[DFT-PBEsol] trigonal Er2O2S (P-3m1, No. 164): magnetization M = 1.20 μB/atom
[DFT-HSE06] CsCl-type CoSi: magnetization M = 0.48 μB/atom
[r2SCAN+rVV10] TiCu2Al2 (I4/mmm): magnetization M = 0.17 μB/atom
[DFT-r2SCAN] orthorhombic magnesium vanadium oxide MgVO3 (Cmcm, No. 63), +0.8% (100) biaxial strain: magnetization M = 0.20 μB/atom
[DFT-r2SCAN] Ca2HfVSb4 (P2/m), on the lattice of Ca2HfZrSb4: magnetization M = 0.22 μB/atom
[DFT-r2SCAN] tetragonal NbMoCu6 intermetallic (P4/mmm, No. 123), fixed NbMoAl6 cell: magnetization M = 0.22 μB/atom
[vdW-DF-cx] VPtSi (P63/mmc): magnetization M = 0.21 μB/atom
[DFT-PBEsol] tetragonal Y3Fe2Cd intermetallic (P4/mmm, No. 123), fixed Y3Fe2Zn cell: magnetization M = 0.38 μB/atom
[DFT-HSE06] orthorhombic manganese palladium platinum oxide MnPd2PtO6 (Cmmm, No. 65), -0.75% (001) biaxial strain: magnetization M = 0.50 μB/atom
[DFT-r2SCAN] full-Heusler Co2FeAl, -2% (001) biaxial strain: magnetization M = 1.25 μB/atom; vs experimental value: unstrained Co2FeAl (Fm-3m): saturation moment per atom 1.24 μB (bulk)
[DFT-HSE06] cubic Fe2Pt intermetallic (Fd-3m, No. 227): magnetization M = 2.07 μB/atom
[DFT-PBEsol] tetragonal NiPt5Rh2 intermetallic (I4/mmm, No. 139): magnetization M = 0.23 μB/atom
[DFT-PBEsol] Ni7Ge (Fm-3m), +2.4% biaxial strain in the (001) plane: magnetization M = 0.32 μB/atom
[MS1] rhombohedral Ni4Au intermetallic (R-3m, No. 166), at a pressure of 6 GPa: magnetization M = 0.61 μB/atom
[DFT (LDA)] full-Heusler Co2MnSn: magnetization M = 1.25 μB/atom; vs experimental value: saturation moment per atom 1.27 μB (saturation magnetisation)
[DFT-HSE06] L12 FePt3 (remark: not the ground state): magnetization M = 1.33 μB/atom; vs experimental value: FePt3 (disordered fcc, Fm-3m): saturation moment per atom 1 μB (disordered by cold working, low temperature)
[DFT-PBEsol] Heusler CrFe2Ga (Fm-3m, No. 225): magnetization M = 0.25 μB/atom; vs experimental value: saturation moment per atom 0.65 μB (L2_1)
[v2-sregTM] rutile VO2 (P42/mnm), -0.75% biaxial strain in the (110) plane: magnetization M = 0.33 μB/atom
[LDA (VWN)] tetragonal MnRh2Al3 intermetallic (P4/mmm, No. 123), -0.75% (001) biaxial strain: magnetization M = 0.36 μB/atom
[WC] RuPdNi2 (P4/mmm), on the lattice of MnPdNi2: magnetization M = 0.00 μB/atom
[DD-RSH-CAM] CdI2-type VI2 (P-3m1, No. 164), +1.5% axial strain in the [1-100] direction: magnetization M = 1.00 μB/atom
[DFT-r2SCAN] cubic Mn2CoIn intermetallic (F-43m, No. 216) (remark: not the ground state): magnetization M = 2.10 μB/atom; vs experimental value: saturation moment per atom 0.475 μB (polycrystal, 5 K, SQUID)
[DFT-PBEsol] BaMn2Sb2 (I4/mmm), +3% uniaxial strain along [100] (remark: not the ground state): magnetization M = 1.44 μB/atom
[DFT-PBEsol] AlB2-type CrB2 (P6/mmm, No. 191), ε_biax = +2.25% in the (11-20) plane, all other strains zero: magnetization M = 0.29 μB/atom